We ran DFT (PBEsol) on Mn2SSe (C222) (remark: doubtful) and found that its hole mass (harmonic mean over directions) is 1.595 m_e.

When ordered Zr0.8Ti0.2N (C2/m, #12) (+3% (001) biaxial strain) is calculated with DFT (PBE), the lattice constant a is 10.96 Å, the lattice constant b is 3.300 Å, the lattice constant c is 7.774 Å, the density is 6.597 g/cm³, the mean distance to the nearest neighbour is 2.224 Å and the shortest distance from Ti to its first shell of neighbours is 2.214 Å.

We ran DFT (PBEsol) on Ni2CuSn (Ama2) (+2.4% biaxial strain in the (001) plane) and found that its longest distance from Cu to its first shell of neighbours is 2.843 Å and its strain normal to the (001) plane is -2.048 %.

When an ultrathin sheet of In2Sb2S3Te2Se is calculated with GLLB-SC, the mean electron mass is 0.56 m_e.

When wurtzite GaN (P63mc) (+2% uniaxial strain along [1-100]) is calculated with GFN1-xTB (tight binding) (remark: without LO-TO splitting), the top optical phonon is 458 cm-1. As measured, unstrained GaN (P63mc) has a highest zone-centre phonon of 692 cm⁻¹ (300 K, inelastic x-ray scattering).

When B2 W0.5Mo0.5 (under an applied pressure of 6 GPa) is calculated with revPBE (remark: doubtful: it includes the strain energy of another functional's geometry), the enthalpy relative to the CuPt type structure is -413.6 meV/atom.

We ran PW91 on CuS (P4_2/mmc, #131) (-3% uniaxial strain parallel to [110]) and found that its density of states within about 0.2 eV of the Fermi level is 0.390 states/eV per atom and its mean Fermi velocity is 6.223 10⁵ m/s.

When Sn2Si3Ge5 (Cm) (+2.4% biaxial strain in the (100) plane, other dimensions held) is calculated with DFT (PBEsol), the mean distance to the nearest neighbour is 2.490 Å, the shortest distance from Si to its first shell of neighbours is 2.441 Å and the longest distance from Si to its first shell of neighbours is 2.622 Å.

We ran DFT (PBEsol) on Fe2PS5 (Imma) and found that its volume is 17.0 Å³/atom.

We ran hybrid DFT (HSE06) on cubic SrHfO3 (under an applied pressure of 4.5 GPa) and found that its computed band gap is 5.41 eV. Experimentally, SrHfO3 (cubic perovskite, Pm-3m) at ambient pressure has a band gap of 6.1 eV.

We ran PET-OMat-S (machine-learned potential) on ordered Ta0.5Nb0.5 (Cmmm, #65) and found that its lowest optical phonon at the zone centre (negative if imaginary) is 107.5 cm⁻¹.

We ran WC on CoFe (P-6m2, #187) (-1% (0001) biaxial strain) and found that its net moment is 1.93 μB/atom. In the lab, unstrained CoFe (CsCl type (B2), Pm-3m) shows a saturation moment per atom of 2.35 μB (atomically ordered).

We ran PET-OMAD-S (machine-learned potential) on Ca2CdSb (Amm2, #38) and found that its bulk modulus is 38 GPa.

When HfZrTi2Nb2N6 (P3m1, #156) (+2.4% (0001) biaxial strain) is calculated with MACE-MPA-0 (machine-learned potential), the energy relative to the unstrained cell is 13.50 meV/atom and the mean in-plane stress, positive in tension is 8.264 GPa.

We ran MACE-MPA-0 (machine-learned potential) on Fe5Pt2Ni4Ag (Pmm2, #25) (remark: without LO-TO splitting) and found that its top optical phonon is 242 cm-1.

We ran SevenNet-0 (machine-learned potential) on CoPt3Al6 (P3m1) and found that its lowest optical phonon at the zone centre (negative if imaginary) is 44.15 cm⁻¹.

When ordered Ge0.1Si0.9 (R3m, #160) (+3% (0001) biaxial strain) is calculated with DFT (LDA) (remark: doubtful), the energy relative to the unstrained cell is 23.04 meV/atom.

We ran MACE-MPA-0 (machine-learned potential) on Ta4C (Pm-3m, #221) and found that its volume is 16.0 Å³/atom.

We ran DFT (LDA) on ordered Mg0.25Zn0.75O (P3m1, #156) (+3% uniaxial strain parallel to [0001]) and found that its energy relative to the unstrained cell is 4.708 meV/atom and its uniaxial stress, positive in tension is 4.497 GPa.

We ran PW91 on S (Pm-3m, #221) (under an applied pressure of 4.5 GPa) (remark: doubtful: it includes the strain energy of another functional's geometry) and found that its enthalpy relative to the P3221 structure is 341.5 meV/atom.

When Mg2CdZn3Te6 (P3m1, #156) is calculated with DFT (PBEsol), the density is 5.055 g/cm³, the mean distance to the nearest neighbour is 2.679 Å, the lattice constant a is 4.417 Å, the lattice constant c is 21.83 Å and the mean distance from the Cd site to its 4 nearest neighbours is 2.775 Å.

When B2 PdAl (Pm-3m) (-0.5% biaxial strain in the (110) plane) is calculated with MEAM (force field) (remark: without LO-TO splitting), the top optical phonon is 267 cm-1.

When MoAl2 (Fm-3m, #225) is calculated with EAM (force field), the lowest optical phonon at the zone centre (negative if imaginary) is 167.4 cm⁻¹.

We ran rSCAN on Pd2Ga (P-62m) (on the lattice of Ag2Ga) and found that its computed band gap is 0.00 eV.